First-principles data

[PBE] Ti2Pt2S7Se in Cm, #8: density = 5.417 g/cm³, mean distance to the nearest neighbour = 2.363 Å, lattice constant a = 11.74 Å, lattice constant b = 7.308 Å, lattice constant c = 6.895 Å, β of the conventional cell = 125.1 °
[PBE] kieserite-type H2CoSeO5, -1% biaxial strain in the (001) plane: volume = 11.0 Å³/atom
[MACE-MPA-0 (machine-learned potential)] NbPtS2Se2 in C2/m, #12 (remark: doubtful: it includes the strain energy of another functional's geometry): formation energy = -0.49 eV/atom
[PBE] cesium hexabromoselenate in Fm-3m, #225: volume = 35.3 Å³/atom
[MACE-MPA-0 (machine-learned potential)] TiMoN2 in P-3m1, #164, at 5 GPa: volume = 9.8 Å³/atom
[SCAN] CoNi4Si10 in R-3m, #166: density of states within about 0.4 eV of the Fermi level = 0.205 states/eV per atom
[PBE] PdCdSi in Fmmm, #69: computed band gap = 0.00 eV
[PBE] SrPbSn2O6 in I-42m, #121: electron effective mass = 0.44 m_e
[LDA] LiPd4Au2Cd in Pmmm: formation energy = -0.25 eV/atom
[vdW-DF-cx] GaVAs2I2 in Cm, #8, on the lattice of AlVAs2I2: magnetic moment = 0.11 μB/atom
[MACE-MPA-0 (machine-learned potential)] wurtzite indium antimonide: bulk modulus = 40 GPa [expt.: InSb (F-43m): bulk modulus 46.2 GPa]
[PBEsol] LiMg6MnO8 in P4/mmm, +2% biaxial strain in the (100) plane: volume = 9.5 Å³/atom
[PBEsol] LiCaHfNbO6 in F-43m: electron effective mass = 0.49 m_e
[r2SCAN] HfGa4 in Im-3m, #229: density of states within about 0.4 eV of the Fermi level = 0.774 states/eV per atom
[PBEsol] InAlPSb in P3m1, #156, +0.75% biaxial strain in the (11-20) plane: lowest optical phonon at the zone centre (negative if imaginary) = 46.15 cm⁻¹
[r2SCAN+D3(BJ)-ATM] Mg2CdZnTe4 in P1, #1 (remark: doubtful: it includes the strain energy of another functional's geometry): energy relative to the Pm order with 46% unlike pairs = 0.350 meV/atom
[PBE] HZO in P-4m2, #115, +2% uniaxial strain along [001]: lattice constant a = 3.599 Å, lattice constant c = 5.360 Å, density = 7.982 g/cm³, mean distance to the nearest neighbour = 2.064 Å, shortest distance from Hf to its first shell of neighbours = 2.059 Å, longest distance from Hf to its first shell of neighbours = 2.059 Å
[EAM (force field)] CoPtNi in I4mm, #107: shear modulus (Hill average) = 56.44 GPa, Young's modulus (Hill average) = 154.2 GPa, elastic constant C11 = 291.0 GPa, elastic constant C12 = 138.9 GPa, elastic constant C13 = 175.2 GPa, elastic constant C33 = 197.9 GPa
[GFN1-xTB (tight binding)] ZrTi6N7 in R-3m, #166, +1.5% uniaxial strain along [1-100]: volume = 9.3 Å³/atom
[LAK] ScAu2 in I4/mmm, #139: density of states within about 0.2 eV of the Fermi level = 0.328 states/eV per atom, mean Fermi velocity = 6.236 10⁵ m/s
[PET-OMat-S (machine-learned potential)] K2SBr3I3 in R3m, #160: lowest optical phonon at the zone centre (negative if imaginary) = -28.10 cm⁻¹
[rev-vdW-DF2] WReS2Se2 in P-6m2, #187: density = 8.416 g/cm³, mean distance to the nearest neighbour = 2.471 Å, lattice constant a = 3.293 Å, lattice constant c = 12.44 Å, mean distance from the W site to its 6 nearest neighbours = 2.544 Å
[PBEsol] PtCo3SnS2 in R-3m, #166, +1.6% uniaxial strain along [0001], other dimensions held: computed band gap = 0.00 eV
[PBEsol] CdZnO2 in P3m1, #156: lowest optical phonon at the zone centre (negative if imaginary) = 32.93 cm⁻¹
[r2SCAN] Co3Au in Pm-3m, #221, +4.5% uniaxial strain along [111]: magnetic moment = 1.42 μB/atom
[BKS (force field)] silica in Cm, #8 (remark: doubtful): volume = 19.3 Å³/atom [expt.: volume 18.43 Å³/atom (298 K, diffraction)]
[PBEsol] MoCrBi4 in C2, #5: computed band gap = 0.00 eV
[PBEsol] Co in Fm-3m: elastic constant C12 = 196.6 GPa, elastic constant C44 = 167.1 GPa, largest spin moment on one atom = 1.669 μB, Poisson's ratio (Hill average) = 0.292, longitudinal speed of sound in a polycrystal = 6.536 km/s, transverse speed of sound in a polycrystal = 3.542 km/s [expt.: C12 160 GPa (298 K), C44 92 GPa (298 K), Poisson's ratio 0.337 (β (fcc), 298 K); Co (P63/mmc): transverse speed of sound 3.1 km/s (293 K); Co (cubic close-packed (fcc), nanocrystalline, Fm-3m): ordered moment 1.8 μB (film, 21.6 nm, for Co, 300 K, SQUID magnetometry); Co (hcp, P63/mmc): longitudinal speed of sound 5730 m/s (293 K)]
[PBE] In3PSb2 in I-4m2, +1% biaxial strain in the (001) plane (remark: without LO-TO splitting): highest zone-center phonon = 255 cm-1
[PBE+D3(BJ)] In2SeS in P-6m2, #187: electron effective mass = 0.10 m_e
[PBE] BaPbZr2O6 in Pmm2, #25: electron effective mass = 0.69 m_e
[PBEsol] silver(II) oxide in P4_2/mmc, #131, +1.6% biaxial strain in the (001) plane, other dimensions held: density of states within about 0.2 eV of the Fermi level = 0.436 states/eV per atom, mean Fermi velocity = 3.643 10⁵ m/s, energy relative to the unstrained cell = 4.553 meV/atom, mean in-plane stress, positive in tension = 3.453 GPa